First-principles data

rhombohedral InCu₂N (R3̄m) was studied in PBEsol, where its density of states within about 0.2 eV of the Fermi level equals 0.499 states/eV per atom, its mean Fermi velocity equals 5.657 10⁵ m/s, its shear modulus (Hill average) equals 27.93 GPa, its Young's modulus (Hill average) equals 76.98 GPa, its elastic constant C11 equals 145.1 GPa and its elastic constant C12 equals 90.04 GPa. cubic ZnRh₂Zr (Fm3̄m) (at the lattice parameters of TiRh₂Zn) was studied in WC, where its density of states within about 0.2 eV of the Fermi level equals 0.195 states/eV per atom and its mean Fermi velocity equals 5.248 10⁵ m/s. cubic Zn₄MoTa (F4̄3m) (at the lattice parameters of ZrMoZn₄) was studied in revTPSS, where its density of states within about 0.2 eV of the Fermi level equals 0.429 states/eV per atom. Fe6ZnGe (P4/mmm) (-0.8% biaxial strain in the (001) plane) was studied in LDA, where its density of states within about 0.2 eV of the Fermi level equals 0.699 states/eV per atom, its spin polarisation near the Fermi level equals -1.52 % and its largest spin moment on one atom equals 2.330 μB. Within PBEsol, trigonal In₂Se (indium(I) selenide) (P3̄m1) (biaxially strained by -1.5% in the (112̄0) plane, cell otherwise fixed) is found to have a density of states within about 0.2 eV of the Fermi level of 0.314 states/eV per atom, a mean Fermi velocity of 9.259 10⁵ m/s, an energy relative to the unstrained cell of 3.532 meV/atom and a mean in-plane stress, positive in tension of -1.494 GPa. As measured, unstrained Mn3Ge (Pm-3m) has an ordered moment of 0.87 μB (powder, for Mn, saturation magnetisation per Mn). L12 Mn₃Ge ((001) in-plane biaxial strain of +1%) was studied in mBEEF (remark: doubtful: the cells may be in different spin or electronic states, so their differences needn't come from the stated change), where its density of states within about 0.2 eV of the Fermi level equals 0.714 states/eV per atom, its mean Fermi velocity equals 1.739 10⁵ m/s, its spin polarisation near the Fermi level equals -76.09 %, its largest spin moment on one atom equals 2.695 μB, its energy relative to the unstrained cell equals -1.738 meV/atom and its mean in-plane stress, positive in tension equals -0.693 GPa. Within r²SCAN-L, tetragonal Ru₂YP₂ (I4/mmm) (at the lattice parameters of ScRu₂P₂) is found to have a density of states within about 0.2 eV of the Fermi level of 0.367 states/eV per atom. Within MS2, tetragonal PtNb (P4/mmm) (at the lattice parameters of NbRh) is found to have a density of states within about 0.2 eV of the Fermi level of 0.685 states/eV per atom and a mean Fermi velocity of 5.972 10⁵ m/s. rhombohedral V₂TaS₆ (R3̄) was studied in r²SCAN+rVV10, where its density of states within about 0.2 eV of the Fermi level equals 0.464 states/eV per atom, its spin polarisation near the Fermi level equals 95.37 % and its largest spin moment on one atom equals 1.422 μB. orthorhombic NiAlW₂ (Pmm2) was studied in optB88-vdW, where its density of states within about 0.2 eV of the Fermi level equals 0.912 states/eV per atom and its mean Fermi velocity equals 2.651 10⁵ m/s. Within r²SCAN, orthorhombic NiIrMnTa (Pmmm) (at the lattice parameters of VMnIrNi) is found to have a density of states within about 0.2 eV of the Fermi level of 0.495 states/eV per atom, a mean Fermi velocity of 4.488 10⁵ m/s, a spin polarisation near the Fermi level of -60.24 % and a largest spin moment on one atom of 2.918 μB. Within HSEsol, tetragonal Ru₄MoY₃ (P4/mmm) is found to have a density of states within about 0.2 eV of the Fermi level of 0.375 states/eV per atom. tetragonal Cu₂AgAu (P4/mmm) was studied in HISS, where its density of states within about 0.2 eV of the Fermi level equals 0.211 states/eV per atom and its mean Fermi velocity equals 10.65 10⁵ m/s. Within r²SCAN, cubic Cu₄AgNb (F4̄3m) (at the lattice parameters of NbRuCu₄) is found to have a density of states within about 0.2 eV of the Fermi level of 0.429 states/eV per atom. As measured, Pb (Fm-3m) has a shear modulus of 5.59 GPa (cast), a Poisson's ratio of 0.43 (298 K) and a longitudinal speed of sound of 2.25 km/s. As measured, Pb (fcc, Fm-3m) has a Young's modulus of 16 GPa (298 K). hcp Pb (P63/mmc) (started as C2/m) was studied in LDA, where its density of states within about 0.2 eV of the Fermi level equals 0.517 states/eV per atom, its mean Fermi velocity equals 12.35 10⁵ m/s, its shear modulus (Hill average) equals 13.97 GPa, its Young's modulus (Hill average) equals 38.55 GPa, its Poisson's ratio (Hill average) equals 0.380 and its longitudinal speed of sound in a polycrystal equals 2.465 km/s. Measurements on unstrained Cu (Fm-3m) find a plasma energy of 9.3 eV (optical constants). Cu (copper) (+1.8% shear deformation between [001] and [110]) was studied in AM05, where its density of states within about 0.2 eV of the Fermi level equals 0.296 states/eV per atom, its mean Fermi velocity equals 10.96 10⁵ m/s, its Drude plasma energy (mean over directions) equals 9.148 eV, its resistivity times mean free path, ρλ (mean over directions) equals 6.494 10⁻¹⁶ Ω m², its energy relative to the unstrained cell equals 1.054 meV/atom and its shear stress equals 1.672 GPa.